DFT results

LiCd2GaSe3S (space group Cm), Cm-ordered, unlike-pair fraction 67% / HSE06 / average volume per atom: 25.4 A^3/atom
Ga7N6Sb (space group R3m) / SevenNet-0 (machine-learned potential) / average volume per atom: 14.0 A^3/atom
cubic SrNbO3 / r²SCAN / average volume per atom: 13.2 A^3/atom [measured: SrNbO3 (Pnma): volume 13.07 Å³/atom (diffraction)]
Cu2HgSnS2Se2 (space group Fmm2) / r²SCAN / average volume per atom: 23.0 A^3/atom